First-principles data

Q: What does r²SCAN give for tetragonal silver indium selenide?
A: The volume is 28 Å³/atom.
Experiment gives AgInSe2 (I-42d) a volume of 27.00 Å³/atom (diffraction).

Q: What does HSE06 give for Ge1 Pb1 Pd6 Sc1 (P-6, No. 174)?
A: The volume is 17 Å³/atom.

Task: estimate the HSE06+D3(BJ) result for HfTiNbTe6 (Cm).
Answer: volume 26 Å³/atom

Q: What does r²SCAN+rVV10 give for Ge1 O4 Sn2 Zn1 (Pm, No. 6)?
A: The volume is 17 Å³/atom.

Q: What does GGA-PBEsol give for Ba2 Cu1 O4 (Fmmm, No. 69)?
A: The volume is 14 Å³/atom.

Q: What does SevenNet-l3i5+D3(BJ) (machine-learned potential) give for HfSe5 (Cmcm)?
A: The volume is 25 Å³/atom.

Q: What does GGA-PBEsol give for Ca4 Mg1 (P-42₁c, No. 114)?
A: The volume is 38 Å³/atom.

Task: estimate the Stillinger-Weber (force field) result for ordered Cd₀.₅Zn₀.₅Te (I-42d, No. 122).
Answer: volume 31 Å³/atom

Task: estimate the GGA-PBEsol result for Fe8 Pt1 (I4/mmm, No. 139).
Answer: volume 12 Å³/atom

Task: estimate the HISS+SOC result for Br3 In1 K1 (R3, No. 146).
Answer: volume 37 Å³/atom

Task: estimate the GGA-PBEsol result for Co1 Cr1 Nb1 V1 (I4/mmm, No. 139).
Answer: volume 13 Å³/atom

Q: What does MACE-MPA-0 (machine-learned potential) give for N3 Y4 (I4/mmm, No. 139)?
A: The volume is 17 Å³/atom.